Calculations on LaPtP in P-6m2 with mBEEF yield a heat of formation of -1.5 eV atom⁻¹.
With RS-DDH, we obtain for orthorhombic YScInN3 (yttrium scandium indium nitride) in Imm2 a calculated lowest direct bandgap of 2.439 eV.
Calculations on rhombohedral CaCd3ZnTe5 (calcium cadmium zinc telluride) in R3m with DFT (PBEsol) yield a reciprocal of the direction-averaged inverse hole effective mass of 0.335 m₀.
Calculations on trigonal intermetallic LaScNi2Sn2 in P-3m1 with DFT (PBEsol) yield an electron-phonon resistivity at 300 K of 30 μΩ·cm.
With DFT (r2SCAN), we obtain for tetragonal Hg2SnPbAs4 (mercury tin lead arsenide) in I-42m a cell volume per atom of 29 Å3/atom.
With r2SCAN+SOC, we obtain for tetragonal intermetallic BaYZn in P4/mmm a calculated band gap of 0.0 eV.
Calculations on rhombohedral PtS2 (platinum sulfide) in R-3m (-3.6% (0001) biaxial strain) with GW (G₀W₀@PBE) yield a calculated lowest direct bandgap of 1.644 eV.
With PET-MAD-S 1.6 (machine-learned potential), we obtain for MgSn5 in P-62m (+2.25% uniaxial strain along [0001]) (remark: without LO-TO splitting) a top zone-centre optical mode of 147 1/cm.
Calculations on 10H-ZnS (-2.4% (0001) biaxial strain) with DFT (LDA) yield an E(ε) − E(0) of 11.94 meV/atom and an average in-plane stress (tensile positive) of -4.389 GPa.
Calculations on trigonal Ca2SnS3 (calcium tin sulfide) in P-3m1 with DFT (r2SCAN) yield a lowest optical-branch frequency at the BZ center (negative for an imaginary mode) of 45.88 1/cm.
Calculations on LiAlI4 in I-4 with hybrid DFT (HSE06) yield a calculated band gap of 4.8 eV.
With DFT (r2SCAN), we obtain for tetragonal intermetallic IrAgCu2 in P4/mmm a heat of formation of 0.2 eV atom⁻¹.
With hybrid DFT (HSE06), we obtain for tetragonal intermetallic Ba2SrCaCu in P4/mmm (in the unit cell of Ba2SrCaAg) an average DOS within approximately ±0.2 eV of the Fermi level of 0.971 states/eV per atom.
Calculations on tetragonal Pd5Ge2Si3 in P4/mmm with hybrid DFT (HSE06) (remark: doubtful: it includes the strain energy of another functional's geometry) yield a heat of formation of -0.4 eV atom⁻¹.
Calculations on InN (indium nitride) (applied [1-100]–[0001] shear of +4.5%) with hybrid DFT (HSE06) yield a calculated lowest direct bandgap of 0.604 eV. Experimentally, unstrained InN (P63mc) has a band gap of 0.7 eV (approximate).
With DFT (r2SCAN), we obtain for rhombohedral Mg2SSe in R-3m (-3% (0001) biaxial strain) a calculated lowest direct bandgap of 3.414 eV.
With DFT (PBEsol), we obtain for tetragonal PtSiP2 in P-4m2 a Θ_D (elastic) of 314.0 K.
With DFT (r2SCAN), we obtain for ScAlPAs in P-4m2 a reciprocal of the direction-averaged inverse hole effective mass of 0.899 m₀.
With DFT (LDA), we obtain for ScSbSe in P4/nmm a heat of formation of -1.2 eV atom⁻¹.
With HSE06+D3(BJ), we obtain for Pd3TeS3Se2 in P3m1 (on the lattice of Pt3TeS3Se2) a calculated band gap of 0.0 eV.
Calculations on tetragonal intermetallic Co2HfGa in P4/mmm (-1.5% (001) biaxial strain) with hybrid DFT (HSE06) yield an average DOS within approximately ±0.2 eV of the Fermi level of 0.296 states/eV per atom, an average Fermi velocity of 5.363 10⁵ m/s, an E(ε) − E(0) of 6.352 meV/atom and an average in-plane stress (tensile positive) of -5.254 GPa.
With PBEsol+D3(BJ), we obtain for orthorhombic In3AsN2 in Cmc2_1 a calculated band gap of 0.0 eV.
Calculations on Ca3MgAs2N6 in P1 with DFT (r2SCAN) yield a mean separation ⟨d⟩ between calcium and its 4 closest neighbors of 2.396 Å.
With MACE-MPA-0 (machine-learned potential), we obtain for IrPt3Si8 in Pm-3m (remark: without LO-TO splitting) a top zone-centre optical mode of 354 1/cm.
With DFT (PBEsol), we obtain for trigonal RbFeO6Cl in P312 a bulk modulus K of 68 GPa.
Calculations on tetragonal intermetallic Co2Al3 in I4/mmm with hybrid DFT (HSE06) (remark: without LO-TO splitting) yield a top zone-centre optical mode of 409 1/cm.
With HSEsol, we obtain for In3GaPSb3 in R3m (at 1.5 GPa) a cell volume per atom of 29 Å3/atom.
With hybrid DFT (HSE06), we obtain for monoclinic CaFeOS in P2_1 (+2.4% (100) biaxial strain) a magnetization M of 0.0 Bohr magnetons per atom.
Calculations on hexagonal Ti4AuAsC2 in P-6m2 with hybrid DFT (HSE06) yield a calculated band gap of 0.0 eV.
With DD-PBE0, we obtain for monoclinic HfO2 in P2_1/c (+2% (010) biaxial strain) a calculated lowest direct bandgap of 6.141 eV. As measured, unstrained HfO2 (monoclinic, P21/c) has a smallest direct gap of 5.61 eV (powder, 300 K, diffuse reflectance).
Calculations on rhombohedral intermetallic Sc4PdNi2Cu in R-3m (+1% (10-10) biaxial strain) with hybrid DFT (HSE06) yield a cell volume per atom of 17 Å3/atom.
With SOGGA11-X, we obtain for tetragonal ZrOS a calculated band gap of 3.4 eV.